With DFT-r2SCAN, we obtain for CdI2-type cobalt dioxide a mean atomic volume of 10.2 Å³ per atom. As measured, CoO2 (Cm) has a volume of 10.12 Å³/atom (diffraction). Calculations on CePt4Cd (F-43m, No. 216) with DFT-r2SCAN yield a largest atom-resolved magnetic moment of 0.45 μB, a Js of 0.04 T, a Fermi-level spin polarization magnitude of 70 % and an energy of the lowest non-ferromagnetic order relative to the ferromagnetic state of 11 meV per magnetic atom. With DFT-r2SCAN, we obtain for Fe3RhN (P4/mmm, No. 123) a largest atom-resolved magnetic moment of 3.03 μB, a Js of 2.13 T, a Fermi-level spin polarization magnitude of 53 % and an energy of the lowest non-ferromagnetic order relative to the ferromagnetic state of 49.1 meV per magnetic atom. In the lab, Fe3RhN (Pm-3m) shows a saturation moment per atom of 1.66 μB (powder, saturation magnetisation). With DFT-r2SCAN, we obtain for Os6GaB3 (P-6m2, No. 187) a formation energy per atom of -0.14 eV/atom.